Calculated properties

[r2SCAN+SOC] tetragonal NbNi (P4/mmm): density of states within about 0.2 eV of the Fermi energy = 0.883 states/eV per atom
[PBEsol+U] tetragonal Cs₂F₅Ni (P4/mmm), -2.4% uniaxial strain along [001]: net spin moment = 0.00 Bohr magnetons per atom
[PET-MAD-S 1.6 (machine-learned potential)] tetragonal CuTe₂Y (I4̄2d) (remark: without LO-TO splitting): highest optical phonon frequency at Γ = 178 cm⁻¹
[LDA] chalcopyrite-type zinc germanium phosphide, +2.25% shear strain between [100] and [001]: calculated lowest direct band-gap energy E_dir = 1.128 eV; vs lab value: unstrained ZnGeP2 (I-42d): smallest direct gap 2.39 eV (300 K, reflectance spectra)
[PBEsol] emplectite BiCuS₂: minimum optical phonon frequency ω_min at the Γ point (imaginary modes negative) = 25.28 cm⁻¹, κl,avg (300 K) = 2.779 W/(m K), lattice thermal conductivity (κxx + κyy + κzz)/3 at room temperature with one isotope per element = 2.784 W/(m K); vs lab value: thermal conductivity 0.5 W/(m K) (300 K)
[PBEsol] Zr3CdC (Pm-3m): density of states within about 0.2 eV of the Fermi energy = 0.530 states/eV per atom, orientationally averaged unscreened plasma frequency = 3.688 eV, directionally averaged resistivity–mean free path product = 15.95 10⁻¹⁶ Ω m²
[r2SCAN+rVV10] rhombohedral Br₂Pb₂Te (R3̄m), on the lattice of Pb2TeI2: calculated band gap = 2.04 eV
[RPA@r2SCAN] cubic NP₃Sc₄ (Pm3̄m) (remark: doubtful: the cell and its end members may not have kept one structure): mixing enthalpy with respect to Fm3̄m ScN and Fm3̄m ScP = 285.4 meV atom⁻¹
[r2SCANh] rhombohedral ordered Ba₀.₅Ca₀.₅S (R3̄m): calculated band gap = 3.09 eV
[r²SCAN] Zn2PN3 (Cmc21), +2% biaxial strain in the (010) plane, other dimensions held: average distance from each atom to its closest neighbor = 1.771 Å, minimum first-shell distance around N = 1.625 Å, longest N–neighbour distance in the first coordination sphere = 1.749 Å
[HSE06] Zn2Si2PAs3 (C2), +2% biaxial strain in the (001) plane: calculated band gap = 1.71 eV
[r2SCAN+D3(BJ)] monoclinic CdGaInSe₂Te₂ (C2): mean clamped-ion dielectric constant = 7.476, direction-averaged n(0) = 2.734
[PBEsol] Ag3SbTe4 (I-42m) (remark: without LO-TO splitting): highest optical phonon frequency at Γ = 165 cm⁻¹
[PBEsol0] rhombohedral barium cyanamide (R3̄m): calculated lowest direct band-gap energy E_dir = 5.768 eV
[optB88-vdW] tetragonal scheelite bismuth vanadate, -3% biaxial strain in the (110) plane: strain-induced change in total energy = 15.06 meV atom⁻¹, avg. in-plane stress (+ = tension) = -6.132 GPa
[r2SCAN-L] Y2AgSn (Fm-3m): formation energy per atom = -0.52 eV per atom
[vdW-DF-cx] MoSi2-type PdTi₂ (I4/mmm) (remark: without LO-TO splitting): highest optical phonon frequency at Γ = 314 cm⁻¹
[MACE-MPA-0 (machine-learned potential)] rhombohedral C₄TaTi₂V (R3̄m): average volume per atom = 10.1 Å3/atom
[HSE06] Zn2Ge2P2SbAs (P1), +2.4% biaxial strain in the (001) plane: cell length a = 5.827 Å, lattice parameter b = 5.850 Å, c-axis lattice parameter = 6.802 Å, crystal density = 4.770 g cm⁻³, average distance from each atom to its closest neighbor = 2.415 Å, minimum first-shell distance around Zn = 2.394 Å
[PET-OMat-S (machine-learned potential)] tetragonal Ge₂HfPt (P4/nmm): minimum optical phonon frequency ω_min at the Γ point (imaginary modes negative) = 51.37 cm⁻¹
[r2SCAN50] K2Na2SnO4 (C2/m): calculated lowest direct band-gap energy E_dir = 5.729 eV
[r²SCAN] rhombohedral ordered Rb₂Se₀.₅Te₀.₅ (R3̄m), -3.6% biaxial strain in the (11-20) plane: low-frequency dielectric constant = 5.5
[r²SCAN] antiperovskite Ca₃OSn (Pm3̄m), +0.75% biaxial strain in the (110) plane (remark: without LO-TO splitting): highest optical phonon frequency at Γ = 294 cm⁻¹
[PBEsol] monoclinic Bi₂CsF₈Rb (C2): minimum optical phonon frequency ω_min at the Γ point (imaginary modes negative) = 34.69 cm⁻¹, mean clamped-ion dielectric constant = 2.787, direction-averaged n(0) = 1.669